Computed values

Pt5Ni3Ge2Si6 [Pm, No. 6] (-1.2% uniaxial strain along [100]) was studied in DFT (PBE), where its V/N equals 15 Å³/atom.

Within MACE-MPA-0 (machine-learned potential), Cd5MgS3Se3 [P3m1, No. 156] is found to have a V/N of 28 Å³/atom.

Within GFN1-xTB (tight binding), ordered Ge0.375Si0.625 [Cmm2, No. 35] is found to have a V/N of 23 Å³/atom.

Ag2MgC2O6 [R-3] was studied in MACE-MPA-0 (machine-learned potential), where its V/N equals 12 Å³/atom.

TaNbO5 [Pmc21, No. 26] (+0.75% uniaxial strain along [010]) was studied in PET-OMAD-S (machine-learned potential), where its V/N equals 18 Å³/atom.

Within DFT (PBE), ordered Na0.5Li0.5MnS2 [Pmm2, No. 25] (+0.5% biaxial strain in the (001) plane) (remark: not the ground state) is found to have a V/N of 18 Å³/atom.

GaSn3 [Fm-3m, No. 225] was studied in DFT (PBE), where its V/N equals 26 Å³/atom.

YSc2InN4 [C2/m, No. 12] was studied in DFT-LDA, where its V/N equals 12 Å³/atom.

Zr2VRu3Si3 [Amm2, No. 38] was studied in DFT-LDA (remark: doubtful), where its V/N equals 15 Å³/atom.

ordered ZnSe0.2Te0.8 [Imm2, No. 44] (+0.75% biaxial strain in the (001) plane) was studied in r2SCAN meta-GGA, where its V/N equals 27 Å³/atom.

Within rigid-ion Morse (force field), ordered ZrGe0.5Si0.5O4 [I-4, No. 82] (-2% biaxial strain in the (001) plane) is found to have a V/N of 10 Å³/atom.

Within r2SCAN+rVV10, WMo6 [Fmmm] (+2.25% biaxial strain in the (001) plane) is found to have a V/N of 16 Å³/atom.

ordered InGa0.5Al0.5O3 [R3, No. 146] (+2% uniaxial strain along [0001]) was studied in MACE-MPA-0+D3(BJ) (machine-learned potential), where its V/N equals 11 Å³/atom.

Within PET-MAD-S 1.6 (machine-learned potential), NiSi2 (nickel disilicide) [Fm-3m, No. 225] (at 16 GPa) is found to have a V/N of 12 Å³/atom. Experiment gives NiSi2 (Fm-3m) at ambient pressure a volume of 13.17 Å³/atom (diffraction).

TiMo2PtS8 [P3m1] (-2% biaxial strain in the (0001) plane) was studied in GFN1-xTB (tight binding) (remark: doubtful: it relaxed to a cell whose proportions differ from the given one's by over 8%), where its V/N equals 17 Å³/atom.

Within RPBE, tetragonal calcium titanium trioxide is found to have a V/N of 12 Å³/atom. In the lab, CaTiO3 (I4/mcm) shows a volume of 11.76 Å³/atom (298 K, diffraction).

V2O5 (divanadium pentoxide) [I4/mmm, No. 139] was studied in PET-OMAD-S (machine-learned potential), where its V/N equals 15 Å³/atom. Experiment gives V2O5 (Pmmn) a volume of 12.80 Å³/atom (292 K, diffraction).

Within DFT (PBEsol), MnCoB2 [Pmn21, No. 31] is found to have a V/N of 8 Å³/atom.

Si2GeO6 [C2, No. 5] (-0.8% biaxial strain in the (010) plane) was studied in MACE-MPA-0 (machine-learned potential), where its V/N equals 13 Å³/atom.

Within MS2, V2NbW2C5 [R-3m] (at 10 GPa) is found to have a V/N of 10 Å³/atom.

Within CHGNet 0.3.0 (machine-learned potential), BiSbS3 [C2] (+2% biaxial strain in the (001) plane) is found to have a V/N of 27 Å³/atom.

Within r2SCAN+rVV10, Ba2BiTaO6 [R-3, No. 148] is found to have a V/N of 16 Å³/atom.

ordered Hf0.75Zr0.25O2 [Pmm2, No. 25] was studied in PET-MAD-S 1.6 (machine-learned potential), where its V/N equals 11 Å³/atom.

Within DFT (PBE), CaPbTi2O6 [P4mm, No. 99] (at 2.5 GPa) is found to have a V/N of 12 Å³/atom.

VWO5 [Pmn21, No. 31] was studied in DFT (PBE), where its V/N equals 13 Å³/atom.

Bi3Sb5 [R3m] (-0.75% biaxial strain in the (0001) plane) was studied in DFT (PBEsol), where its V/N equals 32 Å³/atom.

SnO (tin(II) oxide) [Pmn21, No. 31] was studied in PBE+D3(BJ)+SOC (remark: doubtful: it relaxed to a cell whose proportions differ from the given one's by over 8%), where its V/N equals 18 Å³/atom. When SnO (P4/nmm) is measured, the volume is 17.46 Å³/atom (diffraction).

Within MACE-MPA-0 (machine-learned potential), GeZr2O6 [C222, No. 21] is found to have a V/N of 23 Å³/atom.

Within MACE-MPA-0 (machine-learned potential), ordered Hg0.5Zn0.5Te [R3m, No. 160] (+3.6% biaxial strain in the (11-20) plane) is found to have a V/N of 35 Å³/atom.

LiAg2Cd [Fm-3m, No. 225] was studied in r2SCAN meta-GGA, where its V/N equals 17 Å³/atom.

Within DFT (PBEsol), BaFe2HfO6 [R3, No. 146] (-3.6% biaxial strain in the (0001) plane) is found to have a V/N of 12 Å³/atom.

ordered Mg0.5Zn0.5Cl2 [C2/m, No. 12] (+1.6% biaxial strain in the (100) plane) was studied in PBEsol+D3, where its V/N equals 21 Å³/atom.